| formula | symmetry | system | functional | remark | result | experiment |
|---|---|---|---|---|---|---|
| Ru2NiAl2 | I4mm | uniaxial [001] strain of -1.2% | r2SCAN | - | V/N 13 Å³/atom | - |
| Cs2PdHgBr6 | I4/mmm | - | HSE06 | - | V/N 37 Å³/atom | - |
| BaLa5S8 | I-4 | - | PBEsol | without LO-TO splitting | maximum zone-center phonon frequency (no LO-TO splitting) 271 cm-1 | - |
| C2H6Zn | P21/c | - | AM05 | - | electron effective mass m* 1.13 m_0 | - |
| Ti3NbAl8 | Cm | - | PET-OMat-S (machine-learned potential) | - | ΔH_f -0.4 eV atom⁻¹ | - |
| CrMoRu6 | P-6m2 | +2% uniaxial strain along [11-20] | HSE06 | doubtful: the cell isn't fully relaxed | V/N 13 Å³/atom | - |
| CsRb2IrO4 | I-4m2 | - | PBE0 | - | net spin moment 0.2 Bohr magnetons per atom | - |
| cadmium monosulfide | P63mc | - | vdW-DF-C09 | - | V/N 25 Å³/atom | CdS (F-43m): volume = 24.81 Å³/atom (diffraction) |
| Nb3Mo13 | Amm2 | -2.4% isotropic strain within the (001) plane | CHGNet 0.3.0 (machine-learned potential) | - | V/N 16 Å³/atom | - |
| W2RuPt9 | P4/mmm | - | PBEsol | - | ΔH_f -0.1 eV atom⁻¹ | - |
| TiFe2In | P4/mmm | AFM ↑↓↑↓ | AM05 | - | theoretical E_gap 0.0 eV | - |
| NaAlS2 | I-42d | - | PET-OMat-S (machine-learned potential) | - | bulk elastic modulus 37 GPa | - |
| PaRu2In | Fm-3m | - | PBEsol | - | a-axis length 6.601 Å; crystallographic density D_x 12.65 g/cc; mean nearest-neighbor separation 2.858 Å; shortest Pa–neighbor distance in the first coordination shell 2.858 Å; largest Pa–ligand distance in the first coordination shell 2.858 Å | - |
| ZrTeFI | R3m | R3m configuration, 55% heteroatomic pairs | PET-MAD-S 1.6+D3(BJ) (machine-learned potential) | - | energy per atom referenced to the R3m-ordered phase with 40% unlike pairs 16.71 meV atom⁻¹ | - |
| C18H8N4O2 | C2/m | at 4 GPa | r2SCAN+D3(BJ) | - | V/N 8 Å³/atom | C18H8N4O2 (C2/m) at ambient pressure: volume = 10.04 Å³/atom (296 K, diffraction) |
| Ti2CrIr2CuGa2 | P-4m2 | P-4m2 configuration, 33% heteroatomic pairs | r2SCAN | - | DOS near E_F (about ±0.4 eV) 0.628 states/eV per atom; energy per atom referenced to the P-4m2-ordered phase with 100% unlike pairs 158.2 meV atom⁻¹ | - |
| α-carbon monoxide | P213 | - | PET-MAD-S 1.6+D3(BJ) (machine-learned potential) | - | bulk elastic modulus 3 GPa | CO (P63/mmc): bulk modulus = 1.338 GPa (single crystal, 67.6 K, adiabatic) |
| C16H10ZnN4O2 | P-1 | +1.2% uniaxial strain along [100] | HSE06+D3 | - | theoretical E_g (direct) 3.542 eV; elastic strain energy -0.054 meV atom⁻¹; longitudinal stress in uniaxial tension (+) or compression (−) 0.025 GPa | - |
| Co7Au2 | P-31m | in the Pd7Au2 lattice | vdW-DF-cx | - | net spin moment 1.4 Bohr magnetons per atom | - |
| HfV2C2 | Immm | - | PBEsol | - | V/N 12 Å³/atom | - |
| NpSn3 | P4/mmm | +1.5% isotropic strain within the (100) plane | LDA | - | net spin moment 0.0 Bohr magnetons per atom | - |
| MnP-type molybdenum monoarsenide | - | -1% isotropic strain within the (001) plane | HSE06 | - | DOS near E_F (about ±0.2 eV) 0.334 states/eV per atom; elastic strain energy 2.928 meV atom⁻¹; average in-plane stress (tensile positive) -2.950 GPa | - |
| GaSeCl | Pmmn | - | r2SCAN+D3(BJ) | - | ΔH_f -0.8 eV atom⁻¹ | - |
| Li2MgI4 | P-1 | - | r2SCAN | - | V/N 31 Å³/atom | - |